Calculated properties

Crystal; Symmetry; Method; Volume [Å³ per atom]; observed
WMo3SeTe7; P3m1; rev-vdW-DF2; 25; -
ordered CdGa1.5Al1.5; P-4m2; PET-MAD-S 1.6 (machine-learned potential); 18; -
Sn3CdTe4; P-43m; LDA; 41; -
hexagonal close-packed tantalum; -; PBE; 19; Ta (P-421m): volume = 18.34 Å³/atom (diffraction)